Cd2TeSe (P-4m2) was studied in PET-OMAD-S (machine-learned potential), where its mean atomic volume equals 31 Å³ per atom.

Within rev-vdW-DF2, Zn<sub>4</sub>Se<sub>3</sub>S (P-43m, no. 215) is found to have a mean atomic volume of 23 Å³ per atom.

TiVSi<sub>4</sub> (P2/c, no. 13) was studied in PET-OMat-S (machine-learned potential), where its mean atomic volume equals 13 Å³ per atom.

Al<sub>3</sub>InP<sub>2</sub>As<sub>2</sub> (P1, no. 1) was studied in GGA-PBE, where its mean atomic volume equals 23 Å³ per atom.

Si<sub>4</sub>Ge<sub>3</sub>Sn (Cm, no. 8) was studied in MACE-MPA-0 (machine-learned potential), where its mean atomic volume equals 23 Å³ per atom.

NbSn<sub>2</sub> (Fddd, no. 70) was studied in GGA-PBEsol, where its mean atomic volume equals 22 Å³ per atom. Measurements on it find a volume of 22.12 Å³/atom (diffraction).

Mg<sub>3</sub>CdO<sub>4</sub> (Pm-3m, no. 221) was studied in PBE+D3, where its mean atomic volume equals 11 Å³ per atom.

wurtzite HgS (P6<sub>3</sub>mc, no. 186) was studied in PET-MAD-S 1.6 (machine-learned potential), where its mean atomic volume equals 26 Å³ per atom. Experimentally, HgS (F-43m) has a volume of 25.05 Å³/atom (diffraction).

Within GGA-PBE, Ga<sub>2</sub>Al<sub>3</sub>As<sub>4</sub>Sb (R3m, no. 160) is found to have a mean atomic volume of 25 Å³ per atom.

Pb<sub>2</sub>SSe (P4/mmm, no. 123) was studied in PET-OMat-S (machine-learned potential), where its mean atomic volume equals 29 Å³ per atom.

Within PET-OMat-S (machine-learned potential), LiCuHBr (R3m, no. 160) is found to have a mean atomic volume of 17 Å³ per atom.

Within PET-OMAD-S (machine-learned potential), TiW<sub>2</sub> (Cmmm, no. 65) is found to have a mean atomic volume of 16 Å³ per atom.